Computed values

Q: What does MGGAC give for NbSSe (space group No. 156)?
A: The calculated VBM–CBM gap is 0.00 eV.

Task: estimate the LDA+U result for C10H24Cu2N4O8 (space group No. 2) (at 8 gigapascals) (remark: not the ground state).
Answer: calculated VBM–CBM gap 1.23 eV

Q: What does DD-r²SCANH give for C10H4F3NO2S (space group No. 14) (at 4 gigapascals)?
A: The calculated VBM–CBM gap is 4.90 eV.

Q: What does TM give for SnTe2 (space group No. 14)?
A: The calculated VBM–CBM gap is 0.57 eV.

Q: What does evGW0@PBEsol give for RuO4 (space group No. 15) (at 6 gigapascals)?
A: The calculated VBM–CBM gap is 4.25 eV.

Q: What does MS-B86bl give for Ti4CrMoPt2 (space group P4/mmm)?
A: The calculated VBM–CBM gap is 0.00 eV.

Q: What does HSE06 give for FeCaPbN2 (space group No. 12)?
A: The calculated VBM–CBM gap is 0.00 eV.

Task: estimate the r2SCAN result for Ti5Al2C3 (space group R-3m) (+2% uniaxial strain along [11-20], other dimensions held).
Answer: calculated VBM–CBM gap 0.00 eV

Task: estimate the PBEsol+D3(BJ) result for C4H20B4Cl2N2O6 (space group No. 2) (+1.6% [010] uniaxial strain).
Answer: calculated VBM–CBM gap 3.74 eV

Q: What does HSE06 give for pyrochlore-type In2Si2O7 (at 5 gigapascals)?
A: The calculated VBM–CBM gap is 3.95 eV.

In the lab, InAs (wurtzite, P63mc) shows a band gap of 0.48 eV (nanostructure, 10 K, polarized photocurrent spectroscopy).
Q: What does HSE06 give for wurtzite InAs (space group P63mc)?
A: The calculated VBM–CBM gap is 0.47 eV.

Q: What does HSE06 give for VIn3O7 (space group No. 160) (biaxially strained by +1% in the (0001) plane)?
A: The calculated VBM–CBM gap is 4.22 eV.